| Crystal | Symmetry | Case | Method | Remark | Result | lab value |
|---|---|---|---|---|---|---|
| TaV2N3 | P-6m2 | - | PET-OMat-S (machine-learned potential) | - | cell volume per atom 9.4 Å3/atom | - |
| YScN2 | R-3m | - | rev-vdW-DF2 | - | calculated band gap 0.00 eV | - |
| tetragonal strontium zirconium trioxide | I4/mcm | -1.6% uniaxial strain along [001] | BLYP | - | cell volume per atom 14.5 Å3/atom | unstrained SrZrO3 (Pnma): volume 13.79 Å³/atom (diffraction) |
| MgO | Fm-3m | -0.8% biaxial strain in the (001) plane | DFT-PBEsol | - | direction-averaged optical dielectric constant 3.259; static refractive index n(0) averaged over directions 1.805; extraordinary minus ordinary refractive index 0.009 | unstrained MgO (periclase, Fm-3m): refractive index 1.74 (visible light); unstrained MgO (rocksalt, Fm-3m): electronic permittivity 2.95 (single crystal, 295 K, infrared reflectance) |
| LaPrCl6 | P-6 | +2.4% biaxial strain in the (0001) plane | DFT (LDA) | - | maximum atom-resolved spin moment 2.165 μ_B | - |
| WReTe4 | P-6m2 | at 0.5 GPa | HSEsol | - | maximum atom-resolved spin moment 0.849 μ_B | - |
| Zn2SSe | P3m1 | +1.6% biaxial strain in the (0001) plane, other dimensions held | DFT (LDA) | - | directional harmonic mean hole mass ⟨1/m_h*⟩⁻¹ 0.322 mₑ | - |
| Mo3ReS6Se2 | P3m1 | - | PBE+D3(BJ) | - | maximum atom-resolved spin moment 0.302 μ_B | - |
| PtSe2 (platinum(IV) selenide) | - | isolated sheet, +4.8% biaxial strain in its plane | DFT-PBE | - | average nearest-neighbor distance 2.571 Å; vertical distance between the top and bottom atoms 2.424 Å; min. Se–1NN distance 2.571 Å; longest Se bond length in the first coordination shell 2.571 Å | - |
| Cu2CdSnO4 | C2/m | +0.75% biaxial strain in the (001) plane | DFT-PBEsol | doubtful: the gap is so narrow that the bands may be crossed or inverted | calculated band gap 0.05 eV | - |
| Ge2Al2Te5 | P-3m1 | +2.4% biaxial strain in the (0001) plane | PW91 | doubtful | electronic density of states near the Fermi level (within about 0.2 eV) 0.113 states/eV per atom | - |
| MnFeCo3Ni3 | R-3m | -0.75% biaxial strain in the (0001) plane | DFT-PBEsol | - | electronic density of states near the Fermi level (within about 0.2 eV) 1.167 states/eV per atom; near-E_F spin polarization -9.83 %; maximum atom-resolved spin moment 2.692 μ_B; E(ε) − E(0) 2.169 meV/atom; avg. in-plane stress (+ = tension) -3.869 GPa | - |